Within rev-vdW-DF2, MoReTe<sub>4</sub> (No. 187) (under 1 GPa) (remark: doubtful) is found to have a net spin moment of 0.1 μB per atom.

Within r2SCAN+rVV10, ZrV<sub>3</sub>O<sub>8</sub> (No. 12) is found to have a net spin moment of 0.2 μB per atom.

Within r2SCAN, Hf<sub>2</sub>Nb<sub>2</sub>CrN<sub>5</sub> (No. 139) (biaxial ε<sub>∥</sub> = -1.2%, (001) plane) is found to have a net spin moment of 0.3 μB per atom.

KNiGaF6 (Imma) was studied in r2SCAN, where its net spin moment equals 0.0 μB per atom.

Within r2SCAN, Na<sub>2</sub>VAlO<sub>4</sub> (No. 12) (ferromagnetic configuration) is found to have a net spin moment of 0.2 μB per atom.

Within PBEsol, Fe2Co2PtNi (Amm2) is found to have a net spin moment of 1.6 μB per atom.

Within PBE, a sheet of Ta3CrSe8 (remark: doubtful) is found to have a net spin moment of 0.1 μB per atom.

Within WC, SrRuO<sub>3</sub> (No. 123) is found to have a net spin moment of 0.0 μB per atom. In the lab, SrRuO3 (Pnma) shows a saturation moment per atom of 0.32 μB.

Within PBE, EuCd<sub>2</sub>Sb<sub>2</sub> (No. 164) (under 6 GPa) is found to have a net spin moment of 1.4 μB per atom. As measured, EuCd2Sb2 (trigonal, P-3m1) at ambient pressure has a saturation moment per atom of 1.4 μB (single crystal, in a saturating field, 2 K, isothermal magnetisation).

Within PBE+D3, CeAsS (P4/nmm) is found to have a net spin moment of 0.2 μB per atom.

Co<sub>2</sub>IrAg (No. 25) was studied in PBEsol, where its net spin moment equals 1.0 μB per atom.

Within LDA, ZnMn2Se4 (Fd-3m) is found to have a net spin moment of 1.1 μB per atom.